Computed values

rev-vdW-DF2 gives MgSn2Cl6 (C2/m, #12) (remark: without LO-TO splitting) a highest phonon wavenumber at q = 0 (without LO–TO splitting) of 331 cm⁻¹. PET-OMAD-S (machine-learned potential) predicts that ordered Sr0.5Ca0.5B2C2 (P4/mcc, #124) has a mean atomic volume of 11 A^3/atom. r²SCAN predicts that SrRu2O6 (P-31m) (+0.75% biaxial strain in the (11-20) plane) has a cell length a of 5.287 Å, a lattice parameter c of 5.155 Å, a density of 5.172 g/cm³, a mean nearest-neighbour (NN) spacing of 1.999 Å, a d_min(Ru–first shell) of 1.928 Å and a first-shell Ru bond distance (max.) of 1.936 Å. Experimentally, unstrained SrRu2O6 (P-31m) has a = 5.201, c = 5.23 Å (293 K, X-ray powder diffraction). rMS-RPBEl predicts that BaZnSi (P63/mmc, #194) has an electronic DOS in a window of about ±0.2 eV centered on the Fermi energy of 0.257 states/eV per atom. BEEF-vdW gives C8H2Cl4O4 (C2/m, #12) (pressure: 1.5 GPa) a harmonic mean of the directional hole effective masses of 3.977 m_0. rVV10 gives C10H18Br2N4S2Sn (P-1, #2) (pressure: 3 GPa) (remark: doubtful: the cells may differ in a second way, such as a distortion that only some of them made, so their differences needn't come from the stated change; without LO-TO splitting) a highest phonon wavenumber at q = 0 (without LO–TO splitting) of 3294 cm⁻¹. r2SCAN+D4 gives α-carbon monoxide (ε_[001] = -2.4%, uniaxial) (remark: doubtful: the cells may differ in a second way, such as a distortion that only some of them made, so their differences needn't come from the stated change) a calculated energy gap of 6.4 eV. r²SCAN gives Ti3CrCN (Amm2, #38) (parallel magnetic moments) a total magnetic moment per atom of 0.1 μB/atom. HISS gives MnPt6Ni (P4/mmm) a total magnetic moment per atom of 0.8 μB/atom. GGA-PBEsol predicts that ordered Zr0.8Ti0.2In (P4/mmm, #123) has a ΔE_f of -0.4 eV per atom. HSE predicts that Mg3V2Se8 (R-3m, #166) has a ΔE_f of -0.7 eV per atom. r2SCAN+D3(BJ) predicts that C7H6ClNO4S (P-1, #2) (ε_[001] = -1%, uniaxial) has a mean atomic volume of 11 A^3/atom. In experiments on unstrained C7H6ClNO4S (P-1), the volume is 11.39 Å³/atom (298 K, diffraction).